monoclinic C18Br2F10N2S2 (P2_1/c), at a pressure of 2 GPa | HSE06+D3 | mean atomic volume 12.9 Å³ per atom; vs measured: C18Br2F10N2S2 (P21/c) at ambient pressure: volume = 14.10 Å³/atom (110 K, diffraction)
rhombohedral LaCaPS (R-3m) | DFT-PBEsol | bulk modulus B0 59 GPa
hexagonal ScPdSn (P-62m) | DFT (r2SCAN) | density of electronic states g(E) within roughly 0.2 eV on either side of the Fermi level 0.308 states/eV per atom
tetragonal AgZnSbO4 (I-4) | AM05 | mean atomic volume 16.5 Å³ per atom